We ran HSE on Cd4Hg2Rb2Te7 (#102) and found that its magnetic moment is 0.0 μB per atom. We ran r²SCAN on K2Ge2TaNbO10 (#33) and found that its volume is 16 Å³ per atom. We ran r2SCAN+rVV10 on In5S5Br (Pmn21) and found that its theoretical band gap is 1.3 eV. When CuSbTeSe (#62) (temperature: 300) is calculated with r2SCAN+rVV10, the lattice thermal conductivity along c at 300 K by the Boltzmann equation in r2SCAN is 0.97 W/(m K). When a (01-12)-oriented Tl3TeO6 surface (#146) is calculated with r²SCAN, the surface energy is 0.2 J/m². When Pt3Mg2O8 (#160) is calculated with r²SCAN, the electronic permittivity by r2SCAN is 5.07. When Ni2MgSb (#225) is calculated with a learned potential, at 300 K with vibrations, on a structure that the potential relaxed and DFT didn't, the volume at 300 K with vibrations by a learned potential is 14.48 Å³ per atom. Experiment gives it a volume of 13.84 Å³/atom (diffraction). When a (01-13)-oriented Nd3ON2 surface (#164) is calculated with r²SCAN, the surface energy is 1.1 J/m². When Sc2ZrCdB4 (P-6m2) is calculated with r²SCAN, the theoretical band gap is 0.0 eV. When BaCa2Bi3 (P-62m) is calculated with rev-vdW-DF2, the volume is 38 Å³ per atom. We ran r²SCAN on a (201)-oriented Nb7Zr surface (#123) and found that its work function is 4.5 eV. When zinc-blende BeTe (carriers: holes) is calculated with full matrix elements in PBEsol, on HSE06's bands, the hole mobility from full matrix elements is 520 cm²/(V s).